Calculated properties

CrMo$_{5}$ in No. 12, under uniaxial strain of +1% in the [010] direction by MACE-MPA-0 (machine-learned potential) => volume 15.2 Å3/atom
ZnPb$_{4}$S$_{2}$Se$_{3}$ in No. 166 by PET-OMat-S (machine-learned potential) (remark: without LO-TO splitting) => maximum zone-center phonon frequency (no LO-TO splitting) 228 cm⁻¹
HfN in P-62m, +1.5% biaxial strain in the (0001) plane by r2SCAN meta-GGA (remark: doubtful: the average over energy may be far from the value at the Fermi level itself, and can even change the other way) => density of electronic states g(E) within roughly 0.2 eV on either side of the Fermi level 0.585 states/eV per atom
S in No. 154, (11$\bar{2}$0) biaxial strain, ε = +3% by DFT-LDA (remark: doubtful: it relaxed to a cell whose proportions differ from the given one's by over 8%) => hole effective mass (harmonic mean over directions) 1.258 mₑ, E(ε) − E(0) 9.453 meV per atom, mean in-plane normal stress in the tension-positive convention 2.355 GPa
Ni$_{7}$FeB$_{4}$ in No. 35 by optB86b-vdW => density of electronic states g(E) within roughly 0.4 eV on either side of the Fermi level 0.709 states/eV per atom, DOS spin polarization near E$_{F}$ -12.23 %, largest on-site spin moment 1.734 Bohr magnetons
HfAu$_{2}$SSe$_{2}$ in No. 12 by DFT (PBEsol) => formation energy -0.60 eV per atom
orthorhombic FeSi$_{2}$, (100) biaxial strain, ε = +1.5% by HSE06 hybrid DFT => calculated lowest direct bandgap 1.727 eV, hole effective mass (harmonic mean over directions) 0.266 mₑ, E(ε) − E(0) 8.180 meV per atom, mean in-plane normal stress in the tension-positive convention 7.079 GPa [observed: unstrained FeSi2 (Cmce): hole mass 0.9 m_e (multi-band fit to Udono's measured conductivity); unstrained FeSi2 (β, Cmce): smallest direct gap 0.85 eV (298 K, optical measurements)]
IrPd7 in Fm-3m by DFT (PBEsol) => lattice parameter a 7.729 angstrom, calculated density 13.48 g/cm³, mean nearest-neighbour (NN) spacing 2.733 angstrom
RbInBiH in P3m1 by r2SCAN meta-GGA (remark: doubtful: the gap is so narrow that the bands may be inverted) => effective mass of electrons 0.03 mₑ
PdNi$_{2}$Pt$_{4}$Fe in No. 6 by DFT (PBEsol) => formation energy -0.09 eV per atom
GaAl7N2As6 in Pm by PET-OMAD-S (machine-learned potential) => formation energy -0.41 eV per atom
SiGe$_{3}$ in No. 156 by DFT (PBEsol) => volume 22.2 Å3/atom